DFT results

Crystal	Symmetry	Case	Theory	V/N [Å³ per atom]	measured
Mg6Ga2N	Fm-3m, no. 225	-	r2SCAN+D4	17.4	-
CsRb3Pb4I12	Pm	-	DFT (PBEsol)	42.4	-
CuGeP2	I-42d, no. 122	-	DFT-LDA	18.0	-
SbNbO4	Cmc21	+0.8% biaxial strain in the (001) plane	DFT (PBEsol)	13.9	unstrained SbNbO4 (Pna21): volume 13.47 Å³/atom (diffraction)
titanite-type CaGe2O5	C2/c	-	rigid-ion Morse (force field)	11.8	CaGe2O5 (P1): volume 11.28 Å³/atom (diffraction)
HfCuAl2	P4/mmm, no. 123	-	PET-OMat-S (machine-learned potential)	16.1	-
SrMg2P2	P-3m1	-	r2SCAN meta-GGA	23.2	-
KInO2	R-3m	-	MACE-MPA-0 (machine-learned potential)	15.1	-
Ca2CuO3	Immm, no. 71	uniaxial strain ε = -3% along [100]	r2SCAN meta-GGA	12.1	unstrained Ca2CuO3 (Immm): volume 12.56 Å³/atom (diffraction)
LaHg3Al	I4mm, no. 107	-	SevenNet-l3i5 (machine-learned potential)	25.1	-
PdCd	Pm-3m, no. 221	-	HSE06 hybrid DFT	17.2	PdCd (P4/mmm): volume 16.64 Å³/atom (diffraction)
In3AlAs2P2	Fmm2, no. 42	-	DFT-LDA	24.5	-